DFT results

We ran PBEsol on In2S3 in No. 167 (remark: doubtful) and found that its average ε∞ is 9.479 and its n_avg (long-wavelength limit, mean over directions) is 3.079. When In2S3 (β, I41/amd) is measured, the electronic permittivity is 6.5 (300 K, n-type). When In2S3 (γ, P-3m1) is measured, the refractive index is 2.84 (300 K, Sb-doped).
We ran PBEsol on Ti5NbCN5 in No. 156 (remark: without LO-TO splitting) and found that its ω_max(Γ) is 674 cm-1.
When HfTa3C2N2 in No. 156 is calculated with r2SCAN, the ΔEf is -0.78 eV atom⁻¹.
When FeBe3 in P4/mmm (+1.6% uniaxial strain along [110], other dimensions held) is calculated with rev-vdW-DF2 (remark: not the ground state), the magnetic moment is 0.00 μB/atom.
When KRbAuBr3F in Pm is calculated with HSE06, the computed band gap is 0.00 eV.
When Sc2AlGaN4 in No. 12 (-1.2% biaxial strain in the (001) plane) is calculated with BLYP, the V/N is 10.6 Å³ per atom.
We ran PBEsol on ordered Hf0.5Ti0.5N in No. 164 and found that its DOS within ~0.2 eV of EF is 0.322 states/eV per atom, its G_VRH is 155.4 GPa, its VRH Young's modulus is 393.3 GPa, its c11 is 543.4 GPa, its c12 is 152.4 GPa and its c13 is 129.5 GPa.
When LaNbO4 in I41/amd is calculated with r2SCAN, the V/N is 16.5 Å³ per atom. When LaNbO4 (C2/c) is measured, the volume is 13.85 Å³/atom (diffraction).
We ran MGGAC on MgCdTeS in No. 6 and found that its computed direct band gap is 2.102 eV.
When Cd2Zn2SSe3 in No. 156 is calculated with PBEsol (remark: without LO-TO splitting), the ω_max(Γ) is 310 cm-1.
We ran PBEsol on AlBN2 in No. 160 and found that its computed direct band gap is 3.835 eV.
When RuIr7 in No. 225 is calculated with PBEsol (remark: without LO-TO splitting), the ω_max(Γ) is 208 cm-1.
We ran optB88-vdW on ScCu4Sn in F-43m and found that its ΔEf is -0.20 eV atom⁻¹.
We ran MN15-L on TaTi3C2N2 in No. 123 and found that its DOS within ~0.2 eV of EF is 0.319 states/eV per atom.
When TiNbCN in No. 123 is calculated with r2SCAN, the ΔEf is -1.28 eV atom⁻¹.
When HfVWSi6 in No. 42 is calculated with LDA, the ΔEf is -0.42 eV atom⁻¹.
We ran r2SCAN on Y2PtP in No. 38 and found that its resistivity ρ at 300 K is 29.2 uOhm cm.
We ran vdW-DF2 on LiTlS in No. 129 and found that its hole effective mass mh* harmonically averaged over directions is 0.721 m_0, its G_VRH is 7.31 GPa, its VRH Young's modulus is 19.48 GPa, its c11 is 52.62 GPa and its c12 is 6.45 GPa.
When Al3Ga5Si4O20 in No. 1 is calculated with r2SCAN, the V/N is 11.3 Å³ per atom.
When YScIn6 in No. 123 is calculated with MACE-MPA-0 (machine-learned potential), the c44 is 21.02 GPa, the VRH Poisson's ratio is 0.294, the isotropic aggregate VP is 3.546 km s⁻¹, the shear sound speed (polycrystalline) is 1.916 km s⁻¹ and the θD from elastic constants is 219.6 K.
We ran SevenNet-0+D3(BJ) (machine-learned potential) on ScSb2Se2S2Br in C2/m and found that its V/N is 23.6 Å³ per atom.
We ran HSE06 on ZnS in No. 156 (remark: without LO-TO splitting) and found that its ω_max(Γ) is 344 cm-1. In experiments on ZnS (F-43m), the highest zone-centre phonon is 278 cm⁻¹ (at 16 K, by Raman scattering).
When Zr2AgGa in No. 123 is calculated with PET-MAD-S 1.6 (machine-learned potential) (remark: without LO-TO splitting), the ω_max(Γ) is 209 cm-1.
We ran PET-OMat-S (machine-learned potential) on TiRuAl2 in F-43m (at 4 GPa) and found that its V/N is 14.2 Å³ per atom.